DFT results

* rutile GeO2 (space group P42/mnm): rigid-ion Morse (force field) cell volume per atom 9.4 Å3/atom [experimental value: volume = 9.20 Å³/atom (diffraction)]
* Al2NbVO8 (space group Pmma), 2 + 2 superlattice: DFT-r2SCAN cell volume per atom 11.6 Å3/atom
* SrMg2As2 (space group I4/mmm): DFT-HSE06 cell volume per atom 24.3 Å3/atom
* SrNiS3 (space group P63/mmc): DFT-r2SCAN cell volume per atom 20.3 Å3/atom
* TaZn3 (space group P-6m2): DFT-PBEsol cell volume per atom 15.2 Å3/atom
* CaCo2Ga2 (space group Fddd): DFT-PBEsol cell volume per atom 16.6 Å3/atom
* Cs2Al2BiAsH2 (space group P3m1), 1 + 1 superlattice: TPSS cell volume per atom 27.9 Å3/atom
* Ba2SbSnAs (space group P2_1/m): DFT-PBEsol cell volume per atom 37.5 Å3/atom